PBE+D3(BJ) predicts that WZrS4 (#12) (under an applied pressure of 3 GPa) has an atomic volume of 18.2 Å³/atom.

DFT-LDA predicts that Zn2SnGeN4 (#7) has a calculated electronic band gap of 1.04 eV.

DFT (PBE) gives MnFeNi2P2 (#31) (+2% axial strain in the [100] direction) a magnetic moment per atom of 0.52 Bohr magnetons per atom.

PET-OMat-S (machine-learned potential) gives MgMnTe2 (#164) (remark: not the ground state) an isotropic shear modulus μ (Hill approximation) of 20.22 GPa, a Young's modulus (Voigt–Reuss–Hill average) of 53.07 GPa, a Poisson's ratio (Voigt–Reuss–Hill average) of 0.312, a longitudinal wave velocity of the polycrystalline aggregate of 3.710 km s⁻¹, a transverse elastic wave velocity in the polycrystal of 1.938 km s⁻¹ and a θ_D^el of 218.5 K.

PET-MAD-S 1.6 (machine-learned potential) gives Hf2GeSiTe2 (#115) (biaxially strained by +2% in the (001) plane) (remark: doubtful: it relaxed to a cell whose proportions differ from the given one's by over 8%) an atomic volume of 23.4 Å³/atom.

rigid-ion Morse (force field) gives zirconium titanate (#119) (-2.4% axial strain in the [110] direction) an energy relative to the unstrained structure of 4.568 meV/atom and a uniaxial normal stress (compression negative) of -4.668 GPa.

r2SCAN meta-GGA gives PtNi2 (#139) a magnetic moment per atom of 0.62 Bohr magnetons per atom.

PET-OMat-S (machine-learned potential) gives KNaBr3 (R-3c) a lowest zone-center optical phonon frequency (negative if imaginary) of 20.74 cm-1.

DFT (PBE) predicts that ZrTiN2 (#166) has a heat of formation of -1.70 eV atom⁻¹.

HSE06@PBE predicts that ZrSi3O8 (#115) (biaxially strained by +3% in the (001) plane) has a calculated electronic band gap of 6.46 eV.

DFT (PBEsol) predicts that PtCuAsS2 (Cmc21) (+1.2% uniaxial strain along [010]) has an energy relative to the unstrained structure of 0.974 meV/atom and a uniaxial normal stress (compression negative) of 1.461 GPa.

revPBE gives Ga7AlP8 (#156) an atomic volume of 21.6 Å³/atom.

DFT (PBE) predicts that YSc2N3 (P-3m1) (remark: without LO-TO splitting) has a highest-frequency Γ mode without LO–TO splitting of 605 cm-1.

HSE06@PBE gives β-gallium monosulfide a calculated E_g^dir of 2.542 eV. As measured, it has a smallest direct gap of 2.92 eV (modulated reflectance at room temperature).

PET-OMat-S (machine-learned potential) predicts that Ge8SiC (#44) (under +1.12% shear between [100] and [010]) has an energy relative to the unstrained structure of 0.341 meV/atom and a τ_shear of 0.436 GPa.

DFT (PBE) predicts that Sr2NbTiO6 (#123) (under +6.75% shear between [110] and [001]) has a mean density of states in a window of roughly ±0.2 eV centred on E_F of 0.183 states/eV per atom.

HSE06@PBE predicts that Na2CO3 (C2/m) has a calculated E_g^dir of 5.707 eV.

DFT (PBE) predicts that Mg3ZnO4 (#221) has a B_0 of 162 GPa.

DFT (PBE) gives MgZn5O6 (#164) (-1% axial strain in the [11-20] direction) a cell parameter a of 3.060 Å, a unit-cell parameter c of 15.00 Å, a density ρ of 6.150 g cm⁻³, an average nearest-neighbor distance of 2.147 Å, a shortest O nearest-neighbour distance of 2.119 Å and a longest O bond length in the first coordination shell of 2.197 Å.

DFT (PBE) predicts that TaTi3Si8 (#25) (remark: doubtful: it includes the strain energy of another functional's geometry) has a heat of formation of -0.48 eV atom⁻¹.

DFT (PBE) gives HfTeO4 (#65) a B_0 of 172 GPa.

SevenNet-0+D3(BJ) (machine-learned potential) predicts that BiSbSe3 (#160) (R3m configuration, 50% heteroatomic pairs) has a heat of formation of -0.36 eV atom⁻¹.

DFT (PBE) gives cubic perovskite caesium tin bromide (+2% axial strain in the [110] direction) a CBM effective mass of 0.15 mₑ.

WC predicts that zincblende zinc monosulfide (#216) has a heat of formation of -0.91 eV atom⁻¹. In experiments on it, the formation enthalpy is -49.2 kcal/mol (zinc blende, 298 K).

DFT-LDA gives RhCo4Ni (P3m1) (at 6 GPa) a magnetic moment per atom of 1.19 Bohr magnetons per atom.

MS2 gives HgMgSe2 (#156) (P3m1 configuration, 25% heteroatomic pairs) (remark: doubtful: it includes the strain energy of another functional's geometry) an energy relative to the P63mc ordering of -2.003 meV/atom.

HSE06@PBE predicts that InAl2GaO6 (#8) has a calculated E_g^dir of 4.436 eV.

DFT (PBEsol) predicts that ZrSi5C3Ge3 (#156) has a heat of formation of 0.10 eV atom⁻¹.

r2SCAN meta-GGA predicts that SnAl2 (#180) has a heat of formation of 0.28 eV atom⁻¹.

rVV10 predicts that Ru2Cl3Br3 (#38) (biaxially strained by +1.6% in the (001) plane) has a longest Ru bond length in the first coordination shell of 2.526 Å and a strain perpendicular to the (001) plane of -1.075 %.

DFT (PBE) predicts that Sr2RuTiO6 (#123) (under biaxial strain of +1.6% in the (001) plane, other dimensions fixed) has a mean density of states in a window of roughly ±0.2 eV centred on E_F of 0.376 states/eV per atom, a degree of spin polarisation around E_F of 19.49 %, an energy relative to the unstrained structure of 7.418 meV/atom and an average in-plane normal stress (+ tensile, − compressive) of 6.131 GPa.

MACE-MPA-0 (machine-learned potential) gives CaLu2CrO6 (#148) an atomic volume of 12.8 Å³/atom.